DFT results

Formula	Symmetry	System	Functional	Remark	Result	experiment
copper gallium oxide (CuGaO2)	C2	-	DFT-r2SCAN	doubtful: the gap is so narrow that the bands may be crossed or inverted	calculated minimum direct band gap 0.215 eV	CuGaO2 (Pna21): band gap 1.47 eV (powder, diffuse reflectance absorption edge)
AsAl4B3N8	P3m1	-	rev-vdW-DF2	-	electron band mass 0.79 m_e	-
NbPdSi	Pnma	+2.4% biaxial strain in the (010) plane	DFT-HSE06	-	DOS within ~0.4 eV of EF 0.420 states/eV per atom; E_strain 10.60 meV/atom; average in-plane stress (tensile positive) 4.523 GPa	-
Mg3BN3	P4/mmm	+1% uniaxial strain along [001]	MS1	-	volume 11 Å³/atom	unstrained Mg3BN3 (P63/mmc): volume 12.46 Å³/atom (diffraction)
tantalum selenide (Ta2Se3)	P2_1/m	uniaxially strained by +1% along [100]	DFT-r2SCAN	-	a-axis lattice constant 6.677 Å; cell length b 3.421 Å; unit-cell parameter c 9.269 Å; density 9.716 g/cc; average distance from each atom to its closest neighbor 2.575 Å; shortest Se–neighbor distance in the first coordination shell 2.518 Å	Ta2Se3 (P21/m): a = 6.495, b = 3.408, c = 9.206 Å (cell quoted from ICSD 42982, on the paper's own axes); unstrained Ta2Se3 (Mo2S3 type, P21/m): density 10.04 g/cm³ (X-ray density, X-ray diffraction)
hafnium zirconium titanium oxide (HfZr2Ti2O10)	R3m	5 GPa	vdW-DF-C09	-	calculated minimum direct band gap 1.880 eV	-
Hf4Te3SeH4I4	R3m	-	r²SCAN+rVV10	-	ΔEf -1.0 eV per atom	-
yttrium nickel aluminum silicide (Y2Ni4AlSi3)	P-4m2	-	PBEsol+SOC	-	DOS within ~0.2 eV of EF 0.544 states/eV per atom	-
cesium lead triiodide (CsPbI3)	Cmcm	-	DFT-r2SCAN	-	a-axis lattice constant 4.782 Å; cell length b 15.85 Å; unit-cell parameter c 12.41 Å; density 5.091 g/cc; average distance from each atom to its closest neighbor 3.375 Å; shortest Cs–neighbor distance in the first coordination shell 3.887 Å	-
SrCaSnPbTe4	P2/m	-	PET-MAD-S 1.6 (machine-learned potential)	-	ΔEf -1.2 eV per atom	-
Co2Cu3Al3	Pmmm	-	DFT-PBEsol	-	volume 12 Å³/atom	-
211 MAX phase Zr2AlC	-	-	DFT-PBEsol	-	DOS within ~0.2 eV of EF 0.346 states/eV per atom; Hill shear modulus 96.25 GPa; Young's modulus (Voigt–Reuss–Hill average) 232.3 GPa; single-crystal elastic constant C11 274.1 GPa; single-crystal elastic constant C12 67.96 GPa; single-crystal elastic constant C13 67.60 GPa	-
potassium manganese sulfide (K2MnS2)	Ibam	uniaxially strained by -0.75% along [100]	DFT-r2SCAN	doubtful	electron band mass 3.26 m_e	-
intermetallic Ti2TaMo5	P4_2/mmc	-	OFR2	-	DOS within ~0.4 eV of EF 1.082 states/eV per atom	-
Ni2SiSe4	Fd-3m	-	DFT-PBEsol	-	a-axis lattice constant 10.11 Å; density 5.939 g/cc; average distance from each atom to its closest neighbor 2.397 Å	-
intermetallic Co3GaAl2In	C2/m	-	DFT-PBEsol	-	volume 14 Å³/atom	-
intermetallic TaRu2Al5	I4/mmm	6 GPa	DFT-HSE06	-	volume 14 Å³/atom	-
CsInBiH	P3m1	-	DFT-r2SCAN	doubtful: the gap is so narrow that the bands may be inverted	directional harmonic mean hole mass ⟨1/mh*⟩⁻¹ 0.057 m_e	-
intermetallic Ta4AlSn	I422	at the lattice parameters of Ta4AlGe	DFT-PBEsol	-	DOS within ~0.2 eV of EF 0.653 states/eV per atom	-
intermetallic La4AgZn2Al	C2	-	DFT-PBEsol	-	DOS within ~0.4 eV of EF 0.925 states/eV per atom; relative energy E_rel (reference: R-3m ordering) 0.153 meV/atom	-
RbKMoCl4Br2	C2	uniaxially strained by +1.2% along [001]	HISS	-	total magnetic moment per atom 0.2 μB per atom	-
PbSiGe2	Amm2	-0.8% uniaxial strain along [100]	DFT-HSE06	-	calculated E_gap 0.0 eV	-
PtB2SiO6	R-3	-	CHGNet 0.3.0 (machine-learned potential)	without LO-TO splitting	highest phonon wavenumber at q = 0 (without LO–TO splitting) 1048 cm⁻¹	-
intermetallic PtAlNi	P3m1	-	DFT-r2SCAN	-	calculated E_gap 0.0 eV	-
intermetallic MoPtCo6	P4/mmm	-	OFR2	-	DOS within ~0.2 eV of EF 0.988 states/eV per atom; spin polarisation in the vicinity of the Fermi level -49.94 %; largest local magnetic moment (spin contribution) 1.591 μB	-
Hg2Cd3Se4Te	Imm2	(100) in-plane biaxial strain of +2%, no out-of-plane cell relaxation	DFT-HSE06	-	calculated minimum direct band gap 0.513 eV	-
intermetallic Au3Ag2Zn	Cmmm	-	PET-MAD-S 1.6 (machine-learned potential)	-	ΔEf -0.1 eV per atom	-
hafnium manganese antimonide (HfMn2Sb2)	I4/mmm	-	HSEsol	-	total magnetic moment per atom 1.5 μB per atom	-
Nb2SSeTe2	P3m1	P3m1-type order, 10% pairs of dissimilar atoms	optPBE-vdW	doubtful: it includes the strain energy of another functional's geometry	ΔEf -0.7 eV per atom	-
intermetallic Co3Cu	Pmmn	-	EAM (force field)	-	bulk modulus 172 GPa	-
HfTiSe2Te2	P3m1	1.5 GPa	DFT-HSE06	-	calculated E_gap 0.0 eV	-
potassium gold selenide (KAuSe)	P4/nmm	-	MACE-MPA-0 (machine-learned potential)	without LO-TO splitting	highest phonon wavenumber at q = 0 (without LO–TO splitting) 132 cm⁻¹	-